1. wurtz-stannite Cu2MgSiS4, at the r2SCAN geometry: G0W0 from r²SCAN calculated lowest direct bandgap 3.22 eV; vs expt.: optical gap = 3.2 eV (at an unstated temperature, by diffuse reflectance)
2. FeCl2 (iron(II) chloride) in No. 12: HSE06 calculated lowest direct bandgap 3.06 eV
3. La6OsCl11 in No. 12: HSE06 calculated lowest direct bandgap 0.63 eV, bandgap calculated with spin–orbit coupling (SOC) 0.62 eV
4. KLiBiF6 in No. 163: HSE06 calculated lowest direct bandgap 1.58 eV, bandgap calculated with spin–orbit coupling (SOC) 1.47 eV